Calculated properties

HSE06 hybrid DFT run on Cs2ZnGe3S8 (P21/c, No. 14) (remark: it relaxed far from the starting structure) finished: formation energy = -0.82 eV per atom
r2SCAN+rVV10 run on CuB2O4 (I-42d) finished: formation energy = -2.13 eV per atom
r2SCAN+D4 run on SrMgSnSe4 (Fdd2, No. 43) finished: formation energy = -1.30 eV per atom
rev-vdW-DF2 run on α-BaZn2As2 (Pnma, No. 62) finished: formation energy = -0.72 eV per atom
DFT-LDA run on Tl4Nb2S11 (P-1, No. 2) finished: formation energy = -0.56 eV per atom
HSE06 hybrid DFT run on dilithium tungstate (R-3, No. 148) finished: formation energy = -2.29 eV per atom [measured: formation enthalpy -1604 kJ/mol (trigonal)]
rev-vdW-DF2 run on Bi3O4Cl (C2/c) finished: formation energy = -1.35 eV per atom
rVV10 run on Au2HfAl (Fm-3m, No. 225) finished: formation energy = -0.46 eV per atom
PBE0 run on lanthanum tritelluride (Cmcm, No. 63) finished: formation energy = -1.23 eV per atom
MACE-MPA-0 (a learned potential that was trained on PBE), at its own relaxed structure and not DFT's run on MnPd (Pm-3m, No. 221) finished: formation energy = -0.20 eV per atom
revPBE+D3 run on BaSm2Ti4O12 (Pm, No. 6) finished: formation energy = -3.16 eV per atom
BEEF-vdW run on wurtzite zinc(II) sulfide finished: formation energy = -0.84 eV per atom [measured: ZnS (phase not stated): formation enthalpy -202.9 kJ/mol (298 K)]
revPBE+D3 run on C49 zirconium disilicide finished: formation energy = -0.84 eV per atom [measured: formation enthalpy -159.5 kJ/mol, or -0.551 eV/atom (orthorhombic)]
MS2 run on delta-tantalum(III) nitride finished: formation energy = -0.87 eV per atom [measured: TaN (hexagonal): formation enthalpy -251 kJ/mol (298 K)]
rev-vdW-DF2 run on Ca3Cr2Si3O12 garnet finished: formation energy = -2.93 eV per atom [measured: formation enthalpy -6034.6 kJ/mol (uvarovite, 298 K)]
BLYP run on phenacite (beryllium orthosilicate) finished: formation energy = -2.92 eV per atom [measured: formation enthalpy -2117 kJ/mol, or -3.134 eV/atom (298 K)]
HSE06, corrected for spin-orbit coupling run on η-AuSn4 (Ccce, No. 68) finished: formation energy = -0.01 eV per atom [measured: AuSn4 (phase not stated): formation enthalpy -9.25 kcal/mol, or -0.0802 eV/atom (298.15 K)]
r2SCAN+D3 run on Bi3(TeO6)(BO3) (P63) finished: formation energy = -1.59 eV per atom
OFR2 run on L21 Pd2ZrSn finished: formation energy = -0.74 eV per atom
revPBE run on delta-yttrium(II) hydride finished: formation energy = -0.63 eV per atom [measured: formation enthalpy -54 kcal/mol (298.15 K)]
r2SCAN+D3 run on pyrite-type manganese disulphide (remark: D3 may have made this false) finished: formation energy = -0.78 eV per atom [measured: formation enthalpy -210 kJ/mol (298 K, thermochemical tables)]
vdW-DF-cx run on YNiAl (P-62m) finished: formation energy = -0.62 eV per atom
r2SCAN0 run on β-strontium carbodiimide (R-3m, No. 166) finished: formation energy = -0.97 eV per atom [measured: SrCN2 (phase not stated): formation enthalpy -72.5 kcal/mol (298 K)]
HSE06+D3 run on Cr2SiO4 (Fddd) (remark: D3 may have made this false) finished: formation energy = -2.46 eV per atom